Computed values

crystal, symmetry, system, experimental value, functional, remark, theoretical VBM–CBM gap [eV]
awaruite (Ni3Fe), -, "+2.4% biaxial strain in the (110) plane, other dimensions held", -, PBEsol, -, 0.00
Ba2SrTi3O9, "Cm, monoclinic", +0.5% biaxial strain in the (001) plane, -, PBE, -, 2.43
CdZn5SeTe5, P3m1, -, -, GLLB-SC, -, 1.03
HfZrO4, "P4/mmm, tetragonal", at 8 GPa, -, HSE06@PBE, -, 5.31
Zn4SnGeSi2N8, "P1, triclinic", -, -, HSE06@PBE, -, 3.25
AlIn3PAs3, "Amm2, orthorhombic", -, -, PBE, -, 0.18
rock salt AgCl, "Fm-3m, cubic", -, band gap 3.2 eV (indirect), PBE0@PBE, -, 3.12
InP, P63/mmc, -, "InP (phase not stated): band gap 1.34 eV (direct, optical)", MS2, -, 0.00
Ta2O5, "Pmm2, orthorhombic", -2% biaxial strain in the (001) plane, unstrained Ta2O5 (phase not stated): band gap 4.0 eV, PBE0@PBE, -, 4.59
Al2PAs, "P3m1, trigonal", on the lattice of Ga2PAs, -, PBE, -, 1.69
Zr3Sn3N8, R-3m, -, -, HSE06@PBE, -, 2.82
YAlBN3, "P3m1, trigonal", -, -, MS2, -, 1.85
TaSn3Se8, "P2/m, monoclinic", -1% biaxial strain in the (010) plane, -, r2SCAN+D3(BJ), -, 0.00
BAlPSb, P3m1, at 4 GPa, -, PBE, -, 0.00
MgMnSe2, "I4_1/amd, tetragonal", -, -, HSE06, -, 2.08
Pb2Nb2O7, Fd-3m, -, -, PBE, -, 1.09
VTa2NbSe8, "Pmmm, orthorhombic", -, -, PBE+U, -, 0.00
Sb2Se5, "Fdd2, orthorhombic", -, -, HSE03, -, 1.61
BiSb5Se3Te6, -, "2D sheet, +1.5% uniaxial strain along a shortest lattice vector, other dimensions held", -, PBEsol, -, 0.51
Ag2IBr, P4/mmm, -, -, revPBE, -, 0.65
CdHgTe2, "R3m, rhombohedral", +1.5% uniaxial strain along [0001], -, PBEsol, -, 0.00
Ga4Al4NP7, "Cm, monoclinic", -, -, WC, -, 0.23
wurtzite InN, P63mc, at 3 GPa, InN (P63mc) at ambient pressure: band gap 0.72 eV, HSE03, -, 0.49
TaVO5, "I4mm, tetragonal", on the lattice of TaNbO5, -, PBE, doubtful: the gap is so narrow that the bands may be crossed or inverted, 0.10
Ga2AlN3, "P3m1, trigonal", -, "Ga2AlN3 (alloy, P63mc): band gap 4.09 eV (film, photoluminescence peak)", PBE0@PBE, -, 4.29
Ta2VC3, Immm, +2.4% biaxial strain in the (001) plane, -, PBE, -, 0.00
GaTe, -, 2D sheet, -, HSE06, -, 2.27
Li2TaNbO6, "Pmm2, orthorhombic", -, -, PBE0@PBE, -, 4.51
GeSc2SeTe3, Imm2, -, -, PBEsol, doubtful: the gap is so narrow that the bands may be crossed or inverted, 0.09
Al2AsSb, "Pmn2_1, orthorhombic", -4.5% uniaxial strain along [010], -, HSE06, -, 1.51
B20 CoSi, P213, +1% biaxial strain in the (001) plane, -, MS2, -, 0.00
GaAlO3, "P2_1, monoclinic", -, "GaAlO3 (alloy, R-3c): band gap 6.45 eV (film, XPS energy-loss onset)", PBE, -, 3.16